Formula; Space group; experiment; Method; Result
Na2LiBe2F7 (sodium lithium beryllium fluoride); P-42_1m; -; r2SCAN meta-GGA; "electronic permittivity 1.78; lowest optical vibration 34 cm⁻¹; highest vibration at Γ, with the longitudinal shift 1026 cm⁻¹; polar coupling factor 1/ε∞ − 1/ε0 0.405"
KI3Cl2; Cmcm; -; r2SCAN meta-GGA; electronic permittivity 3.88
Ag2MgI4 (silver magnesium iodide); I-42m; -; r2SCAN meta-GGA; electronic permittivity 4.08
Li2BiSbO6; C2; -; r2SCAN meta-GGA; "electronic permittivity 3.74; lowest optical vibration at Γ 104 cm⁻¹; highest vibration at Γ, with the longitudinal shift 682 cm⁻¹; lowest polar vibration 227 cm⁻¹; static birefringence 0.93"
Pb2Fe(CN)6; P-3; -; r2SCAN meta-GGA; electronic permittivity 4.00
LiRaCl3 (lithium radium chloride); Pm-3m; -; r2SCAN meta-GGA; "electronic permittivity 3.17; lowest optical vibration at Γ 59 cm⁻¹; highest vibration at Γ, with the longitudinal shift 342 cm⁻¹; mean frequency of the polar vibrations 63 cm⁻¹"
defect chalcopyrite ZnIn2Se4; -; ZnIn2Se4 (I-4): electronic permittivity = 6.84 (film, nanostructure, transmittance and reflectance); r2SCAN meta-GGA; electronic permittivity 6.88
Hg2(CN2)Cl2; P2_1/c; -; r2SCAN meta-GGA; "electronic permittivity 4.17; lowest optical vibration at Γ -16 cm⁻¹; highest vibration at Γ, with the longitudinal shift 2160 cm⁻¹"
BaHI; P4/nmm; -; r2SCAN meta-GGA; "electronic permittivity 4.15; lowest optical vibration at Γ 63 cm⁻¹; highest vibration at Γ, with the longitudinal shift 901 cm⁻¹"
Mg3P2 (magnesium phosphide); R-3c; -; r2SCAN meta-GGA; electronic permittivity 7.36
LaI2Br; Cmcm; -; r2SCAN meta-GGA; electronic permittivity 4.60
Cu2CdSiS4; Pmn21; -; r2SCAN meta-GGA; electronic permittivity 6.76